According to r2SCAN meta-GGA, Co4Ni8Zn3Ga (Pm-3m) has a volume of 11.3 Å³/atom.
According to HSE06 hybrid DFT, BeMnO2 (Pna21) has a volume of 9.5 Å³/atom.
At the r2SCAN+U level, LiFeP2O7 (P21) shows a volume of 11.7 Å³/atom. In the lab, it shows a volume of 11.60 Å³/atom (diffraction).
At the r2SCAN meta-GGA level, WMn5Al6Si6 (P4mm) shows a volume of 12.3 Å³/atom.
At the r2SCAN+rVV10 level, Ga2GeTe4 (Pnma) shows a volume of 29.5 Å³/atom.
At the r2SCAN meta-GGA level, NaCaP (P-62m) shows a volume of 22.6 Å³/atom.
According to HSE06 hybrid DFT, Mg3Fe9O15N (R3m) has a volume of 10.6 Å³/atom.
At the r2SCAN meta-GGA level, BaY2WTe6 (P-1) shows a volume of 36.8 Å³/atom.